Task: estimate the r²SCAN+D4 result for Ga$_2$AgLiTe$_4$ (I-4) (+2.4% strain applied along the [110] axis).
Answer: computed energy gap 1.50 eV

Task: estimate the r²SCAN result for SrCa$_2$O$_3$ (P-3m1).
Answer: C$_{13}$ 61.80 GPa, C$_{33}$ 202.7 GPa, C$_{44}$ 76.39 GPa, ν (Hill average) 0.226, polycrystalline longitudinal sound velocity 7.151 km s⁻¹ and transverse wave speed c$_T$ in a polycrystalline solid 4.256 km s⁻¹

Q: What does optB86b-vdW give for NiSi$_2$ (Fm-3m)?
A: The electronic density of states near the Fermi level (within about 0.2 eV) is 0.301 states/eV per atom, the avg. Fermi velocity v$_F$ is 6.887 10⁵ m/s, the free-carrier plasma energy averaged over all directions is 5.651 eV and the orientation-averaged ρλ product is 12.53 10⁻¹⁶ Ω m².
In experiments on it, the plasma energy is 4.6 eV (Drude fit to optical constants).

Q: What does r²SCAN-L give for AuIrS2 (R-3m)?
A: The electron effective mass is 0.39 m_e.